DFT results

GdIr5B3 (Pm)
functional: r²SCAN
cell volume per atom: 13.1 Å^3/atom

ordered KI0.8Br0.2 (Immm)
functional: r2SCAN+rVV10
cell volume per atom: 41.4 Å^3/atom

PaPtGe (P-6m2)
functional: r²SCAN
cell volume per atom: 20.1 Å^3/atom

BaRhO3 (Pm-3m)
functional: GGA-PBEsol
cell volume per atom: 12.7 Å^3/atom
lab value: BaRhO3 (P63/mmc): volume 13.78 Å³/atom (diffraction)

CsMg2Mn2As3 (P4mm)
functional: r²SCAN
cell volume per atom: 25.5 Å^3/atom

CrN (Imm2)
functional: r²SCAN
cell volume per atom: 10.7 Å^3/atom
lab value: CrN (Fm-3m): volume 8.92 Å³/atom (diffraction)

KNaPt4Si2 (P4/mmm), nonmagnetic calculation
functional: r²SCAN
cell volume per atom: 20.1 Å^3/atom

ScZrAl2 (Amm2)
functional: r²SCAN
cell volume per atom: 19.8 Å^3/atom